{"formula": "tetragonal Ti2BiLiO6", "sg": "P4/mmm, No. 123", "xc": "PET-OMAD-S (machine-learned potential)", "volume [Å3/atom]": 11.4}
{"formula": "Heusler SnCo2Ti", "xc": "MACE-MPA-0 (machine-learned potential)", "volume [Å3/atom]": 13.9, "experiment": "volume = 13.96 Å³/atom (diffraction)"}